DFT results

crystal, symmetry, case, experiment, functional, calculated band gap [eV]
Cu3Au-type PdCu3, -, "(311) face, 6.6 Å film", "bulk PdCu3 (Fm-3m): band gap 0 eV (a metal, no gap)", HSE06 hybrid DFT, 0.00
AuCuF6, P21/c, "(010) face, 11.0 Å film", -, vdW-DF2, 0.00
FrCs2NbO4, I-42m, -, -, TASK, 5.96
indium sesquitelluride, R-3c, "(10-11) face, 12.2 Å film", "bulk In2Te3 (α, F-43m): band gap 1.1 eV (298 K)", HSE06 hybrid DFT, 0.93
Nb5In, P4/mmm, "(110) face, 9.6 Å film", -, HSE06 hybrid DFT, 0.00
MgZn3Se3Te, R3m, "(11-20) face, 4.1 Å film", -, r2SCAN meta-GGA, 3.03
Sr3Co2O4Cl2, I4/mmm, -, -, DFT-LDA, 0.00
HgTlCl, P4/nmm, -, -, GGA-PBEsol, 0.00
GeHfBr6, C2/m, -, -, HSE06 hybrid DFT, 3.12
TaNbMo2, Cmm2, -, -, GGA-PBEsol, 0.00
BaPt4Si4, -, "slab cut parallel to the (100) plane, about 13 Å thick (on the ordered crystal's own axes), with Ir for the outermost Pt", -, HISS+SOC, 0.00
YCu4Zn2, I4/mmm, "(101) face, 11.6 Å film", -, HISS, 0.00
Ta2AlC MAX phase, P63/mmc, "(10-10) surface, 10.6 Å film", "bulk Ta2AlC (211 MAX phase, P63/mmc): band gap 0 eV (a metal, no gap)", GGA-PBEsol, 0.00
CdZnS2, Pmn21, "(110) face, 13.7 Å film", -, r2SCAN meta-GGA, 2.19
protactinium(IV) oxide, Fm-3m, "(110) face, 3.8 Å film", -, HISS, 0.00
CoPt2, P-62m, "(10-10) surface, 6.3 Å film", -, r2SCAN meta-GGA, 0.00
Sc6Ga2N, Fm-3m, -, -, HSEsol, 0.00
Ag2GeSSe2, Cmc21, "(100) face, 12.1 Å film", -, r2SCAN+D3(BJ)-ATM, 1.15
CuBiS2, R-3m, "(11-20) face, 8.3 Å film", bulk CuBiS2 (Pnma): band gap 1.65 eV, r2SCAN meta-GGA, 1.72
CoTeI, Pmmn, -, -, GAM, 0.00
MoReS3Te, Pm, -, -, r2SCAN+D3(BJ), 0.00
CaZnGa3, -, "slab cut parallel to the (100) plane, about 8 Å thick, with Sr for the outermost Ca", -, HSE06 hybrid DFT, 0.00
Ag5Cu4, I4/mmm, -, -, r2SCAN+SOC, 0.00
KGeF2I, P21/m, -, -, HSE06 hybrid DFT, 2.64
CdSnAt4, P21/m, -, -, v2-sregTM, 1.13
EuC2, I4/mmm, "(100) surface, 3.8 Å film", -, r2SCAN+SOC, 0.00
CuSnSb, P3m1, -, -, HSE06 hybrid DFT, 0.00
Tl2SnF2Br2Cl2, C2/m, -, -, r2SCANh, 3.52
AuCoS2, R-3m, -, -, HSE06 hybrid DFT, 1.25
TiZnBi, I4/mmm, "(001) face, 13.7 Å film", -, r2SCAN meta-GGA, 0.00
Cd2In2O5, R3m, "(11-20) face, 3.5 Å film", -, r2SCAN+D3(BJ), 1.30
NbPtGe, P-6m2, "(11-20) face, 12.9 Å film", "bulk NbPtGe (Pnma): band gap 0 eV (metallic, no gap)", HSE06 hybrid DFT, 0.00